First-principles data

Crystal; Space group; Case; Functional; Volume [Å³/atom]; measured
Cs3YBr6; Fm-3m; -; PET-OMAD-S+D3(BJ) (machine-learned potential); 42.8; -
monoclinic MoReSe₄; #8; -; rev-vdW-DF2; 20.3; -
orthorhombic ordered Mg₀.₂₅Zn₀.₂₅Cd₀.₅O; #36; (010) plane strained biaxially by -1.2%; DFT (PBEsol); 13.8; -
orthorhombic Ir₃O₈; #65; -; DFT (LDA); 11.0; -
cubic Sr₂FeWO₆; #225; -; PET-OMat-S (machine-learned potential); 13.0; Sr2FeWO6 (P21/c): volume 12.57 Å³/atom (diffraction)
monoclinic In₅AlP₄As₂; #8; (001) plane strained biaxially by +2%; PET-MAD-S 1.6 (machine-learned potential); 26.4; -
SrAlS2F; P4/mmm; -; revPBE; 18.6; -
cubic Rb₂SiF₆; #225; +1% uniaxial deformation along [111]; DFT (PBEsol); 16.6; -
trigonal ordered MoS₀.₅Te₁.₅; #156; -; rev-vdW-DF2; 23.2; -
tetragonal VAuZn₂; #123; -; PET-OMat-S (machine-learned potential); 15.1; -
vacancy-ordered double perovskite Cs₂SnCl₆; #225; -; PW91; 34.1; volume 30.77 Å³/atom (diffraction)
hexagonal BaCuP; #194; P = 1 GPa; DFT (r2SCAN); 23.0; -